Calculated properties

formula & symmetry & case & theory & remark & cell volume per atom [Å³/atom] & experiment \\
\hline
orthorhombic ScCuOTe & Pmm2, No. 25 & +3% equibiaxial strain in (001) & DFT (PBE) & - & 19.2 & - \\
hexagonal gallium nitride & - & +2.4% equibiaxial strain in (0001) & GFN1-xTB (tight binding) & - & 13.4 & unstrained GaN (P63mc): volume 11.52 Å³/atom (diffraction) \\
orthorhombic NbMo$_3$S$_8$ & Pmm2, No. 25 & uniaxial [001] strain of +1.5% & PBE+D3(BJ) & - & 17.7 & - \\
InAuO & Cmme & at 6 GPa & PET-MAD-S 1.6 (machine-learned potential) & - & 17.9 & - \\
hexagonal AuCd & P$\bar{6}$m2, No. 187 & - & CHGNet 0.3.0 (machine-learned potential) & doubtful: it relaxed to a cell whose proportions differ from the given one's by over 8% & 20.3 & AuCd (Pm-3m): volume 18.30 Å³/atom (diffraction) \\
trigonal Sc$_2$AlN$_3$ & P$\bar{3}$m1, No. 164 & - & LAK & - & 10.6 & - \\
rhombohedral ordered Ge$_{1.5}$Si$_{1.5}$N$_4$ & R3, No. 146 & +1% equibiaxial strain in (10$\bar{1}$0) & DFT (PBEsol) & - & 10.6 & - \\
rhombohedral ordered Cd$_{0.8}$Hg$_{0.2}$Te & R3m, No. 160 & - & DFT (PBEsol) & - & 34.3 & - \\
AuCu3Sn4 & C2/m & - & PET-OMAD-S (machine-learned potential) & - & 19.3 & - \\
Ba2NbZrO6 & P4/mmm & - & DFT (PBE) & - & 14.6 & - \\
CoPd & R-3m & +1% uniaxial strain along [0001] & PET-OMat-S (machine-learned potential) & - & 13.4 & - \\
orthorhombic SrHgPBr & Pmm2, No. 25 & uniaxial [010] strain of +2% & MACE-MPA-0+D3(BJ) (machine-learned potential) & - & 31.0 & - \\
hexagonal Mg$_2$Ni & - & uniaxial [0001] strain of -1% & PET-OMat-S (machine-learned potential) & - & 16.9 & unstrained Mg2Ni (P6222): volume 17.17 Å³/atom (diffraction) \\
Ta6NbC7 & R-3m & - & PET-MAD-S 1.6 (machine-learned potential) & - & 11.1 & - \\
tetragonal BaPtSi$_3$ & I4mm, No. 107 & uniaxial [001] strain of -0.5% & PET-MAD-S 1.6 (machine-learned potential) & - & 19.7 & - \\
rhombohedral cesium magnesium chloride & R$\bar{3}$m, No. 166 & - & SevenNet-0 (machine-learned potential) & - & 28.8 & - \\